Compound	Space group	System	Method	Remark	Result	experiment
PdIrSi	P-62m	-	r2SCAN+rVV10	-	N(E) within ~0.2 eV of E_F 0.606 states/eV per atom	-
Cr2As	P4/nmm	+2% biaxial (001) strain at constant perpendicular cell length	PBEsol	doubtful	magnetic moment 0.0 μB per atom	-
Heusler Ni2MnSn	-	-	PBEsol	-	V/N 13 Å3/atom	volume = 13.91 Å³/atom (diffraction)
BaSi2	P4332	-	rSCAN	doubtful: it includes the strain energy of another functional's geometry	E − E(Pnma) 17.82 meV atom⁻¹	-
ZnHgS2	P-4m2	+1.5% [100] uniaxial strain	PBE	without LO-TO splitting	maximum zone-center phonon frequency (no LO-TO splitting) 287 cm-1	-
In2Ga2P3Sb	P3m1	-	PBE	doubtful	N(E) within ~0.2 eV of E_F 0.098 states/eV per atom	-
IrIn	Pm-3m	+3% (001) biaxial strain	PBE	-	N(E) within ~0.2 eV of E_F 0.592 states/eV per atom; Fermi velocity averaged over the Fermi surface 3.806 10⁵ m/s; elastic strain energy 4.336 meV atom⁻¹; average in-plane stress (σ_xx + σ_yy)/2 (tensile > 0) 3.459 GPa	-
WMo	Cmmm	+1.6% (100) biaxial strain	LDA	without LO-TO splitting	maximum zone-center phonon frequency (no LO-TO splitting) 237 cm-1	-
La2AgCuAs4	P-4m2	on the lattice of La2AgCuSb4	PBE	-	mean NN distance 2.988 Å; average As-site bond length (first coordination sphere) 3.075 Å	-
19H-SiC	-	+2.25% (11-20) biaxial strain	r²SCAN	-	CBM effective mass 0.42 mₑ	unstrained SiC (alpha, wurtzite, P63mc): electron mass = 0.6 m_e (300 K)
GeSi2O6	C2	+1% [100] uniaxial strain	PET-OMat-S (machine-learned potential)	-	elastic strain energy 0.292 meV atom⁻¹; uniaxial stress σ (positive in tension) 0.686 GPa	-
Sr2NiSi2O7	P-421m	-	PBE+U	-	highest spin moment of any atom 1.710 μ_B	-
InScSi2O7	C2	-	PBE	doubtful	direction-averaged hole mass m_h (harmonic mean) 2.434 mₑ	-
rutile VO2	P42/mnm	-	PBEsol	-	N(E) within ~0.2 eV of E_F 0.498 states/eV per atom; DOS spin polarization near E_F 86.79 %; highest spin moment of any atom 1.001 μ_B	-
MoSSe	P63mc	+1.6% uniaxial strain along [1-100], other dimensions held	PET-OMat-S+D3(BJ) (machine-learned potential)	-	elastic strain energy 2.724 meV atom⁻¹; uniaxial stress σ (positive in tension) 2.934 GPa	-
SnGeS2Se2	Pm	+0.8% [001] uniaxial strain	PBE+D3(BJ)	without LO-TO splitting	maximum zone-center phonon frequency (no LO-TO splitting) 326 cm-1	-